hybrid DFT (HSE06) run on Mg₃Te₂Se [Cc] finished: calculated band gap = 3.20 eV
DFT (r2SCAN) run on Mg₂Rh₃Si [Cmmm] finished: volume = 13.8 Å³/atom
r2SCAN+U run on Li₉Mn₁₀O₂₀ [P1] finished: largest atomic moment = 3.36 μB, magnetisation = 0.00 T, lead of parallel spins over the best other order = -32 meV per magnetic atom
DFT (r2SCAN) run on MnTi₃Se₆ [R3̄] finished: largest atomic moment = 4.19 μB, magnetisation = 0.17 T, lead of parallel spins over the best other order = 36 meV per magnetic atom
DFT (r2SCAN) run on Mn2Pd3 [I4/mmm], (001) surface finished: surface energy = 1.40 J/m2
hybrid DFT (HSE06) run on corundum-type thallium(III) oxide finished: calculated band gap = 0.00 eV [observed: Tl2O3 (Ia-3): band gap = 1.4 eV (degenerate n-type)]
a photovoltaic cell's simulation (drift-diffusion, with HSE06's gap and AMSET on r2SCAN's bands) run on Ba3Bi2O6 [I4/mmm] finished: cell efficiency under the lamp = 1.5 %, fill factor under the lamp = 38 %, short-circuit current per watt under the lamp = 399 mA/W, open-circuit voltage under the lamp = 0.10 V
DFT-PBEsol run on Lu₆Ni₂Sn [Immm], (100) slab, NSP calculation finished: surface energy = 1.29 J/m2
DFT (r2SCAN) run on BaNiGe [Pnma] finished: volume = 25.2 Å³/atom [observed: volume = 25.03 Å³/atom (293 K, diffraction)]
DFT (r2SCAN) run on Heusler Ni₂MnSb, (110) slab finished: surface energy = 1.03 J/m2
DFT (r2SCAN) run on Mo₂Si [I4/mcm] finished: volume = 14.4 Å³/atom
DFT (r2SCAN) run on BaAlGe₅O₂N₇ [P1], (010) slab (remark: may be polar) finished: surface energy = 1.70 J/m2
DFT (r2SCAN) run on NiAs-type MnSb [P63/mmc], transition: Curie finished: energy of disordered spins above the order = 114 meV per spin, share of their size that disordered spins keep = 99 %, change of pressure as the spins disorder = -0.3 GPa
r2SCAN, harmonic run on scheelite-type CaMoO4 [I41/a] finished: lowest optical phonon at Γ (negative if imaginary) by r2SCAN = 113 cm⁻¹, highest phonon at Γ without the LO shift by r2SCAN = 895 cm⁻¹, lowest phonon among the waves that double the cell (negative if imaginary) by r2SCAN = 72 cm⁻¹, most imaginary phonon (negative, or 0 if there is none) by r2SCAN = 0 cm⁻¹, top of the phonon spectrum by r2SCAN = 916 cm⁻¹, mean phonon frequency by r2SCAN = 377 cm⁻¹ [observed: highest zone-centre phonon = 877 cm⁻¹ (Raman spectroscopy)]
DFT (r2SCAN) run on Re₃Co [P6₃/mmc] finished: largest atomic moment = 0.83 μB, magnetisation = 0.14 T, size of the spin polarisation at Fermi level = 41 %, lead of parallel spins over the best other order = 11 meV per magnetic atom
revTPSS run on Hf₃Si₂ [P4/mbm] finished: formation energy = -0.92 eV/atom